First-principles data

SevenNet-l3i5 (machine-learned potential) gives Gd3RbK2S6 [C2/m] a volume of 27.4 Å^3/atom. DFT-r2SCAN predicts that K2LiTlI4 [P2/m] has a volume of 40.5 Å^3/atom. DFT-HSE06 gives diindium pentatelluride [I4/m] a volume of 36.0 Å^3/atom. In experiments on In2Te5 (C2/c), the volume is 35.19 Å³/atom (diffraction). MACE-MPA-0 (machine-learned potential) gives Ca1 O6 Sn1 Y2 [R3] ((10-10) in-plane biaxial strain of +4.5%) a volume of 15.1 Å^3/atom. DFT-HSE06 predicts that Co2 N1 Ni1 Zn1 [P4/mmm] has a volume of 10.9 Å^3/atom. r²SCAN-L predicts that Hf1 Mg1 Pd2 [Fm-3m] ((111) in-plane biaxial strain of +3%) has a volume of 17.7 Å^3/atom. r²SCAN+D3(BJ) predicts that Ga5 In1 Sb6 [P3m1] ((10-10) in-plane biaxial strain of -2%) has a volume of 28.6 Å^3/atom. MACE-MPA-0 (machine-learned potential) gives Ir2 Nb1 Pt1 [P4/mmm] a volume of 15.4 Å^3/atom. DFT-PBEsol predicts that Nb2Os3Sn2 [R3m] has a volume of 17.6 Å^3/atom. HISS predicts that Mg1 S2 Te2 Zn3 [C2] has a volume of 24.6 Å^3/atom. DFT-HSE06 gives Cs1 F4 Mg1 Tl1 [I4mm] a volume of 18.3 Å^3/atom. r²SCAN+D4 predicts that Bi2 Se1 Te2 [Immm] has a volume of 33.8 Å^3/atom. DFT-r2SCAN gives Ag1 Cs1 [Pm-3m] a volume of 43.7 Å^3/atom. DFT (LDA) predicts that silicon [Ia-3] (-1.2% axial strain in the [111] direction) has a volume of 17.8 Å^3/atom. In experiments on unstrained Si (Ia-3), the volume is 18.26 Å³/atom (diffraction). PET-OMAD-S (machine-learned potential) predicts that Al4 Bi1 N1 P2 [Pmm2] has a volume of 19.4 Å^3/atom. DFT (LDA) gives lithium gallium selenide [I-42d] a volume of 22.3 Å^3/atom. Experimentally, LiGaSe2 (Pna21) has a volume of 22.98 Å³/atom (diffraction). MACE-MPA-0+D3(BJ) (machine-learned potential) gives Ba2 Nb1 O7 Ta1 [Cm] a volume of 20.7 Å^3/atom. PET-OMat-S (machine-learned potential) predicts that HfRu2In [Fm-3m] has a volume of 16.9 Å^3/atom. HSEsol predicts that Rb3O4F [I4/mmm] has a volume of 19.4 Å^3/atom. DFT-r2SCAN gives Au10 Ge1 Sn1 [P-1] a volume of 18.1 Å^3/atom. DFT (LDA) predicts that Ga1 In2 N3 [P-3m1] (+1.5% axial strain in the [0001] direction) has a volume of 11.3 Å^3/atom. DFT (LDA) predicts that Hg4STe3 [P3m1] has a volume of 31.3 Å^3/atom. DFT-PBEsol predicts that Cl2 Cs2 I2 Sn1 [I4/mmm] ((100) in-plane biaxial strain of +1.6%) has a volume of 42.3 Å^3/atom. optB86b-vdW gives Al2 Mg2 S3 Te2 [P-3m1] a volume of 24.0 Å^3/atom.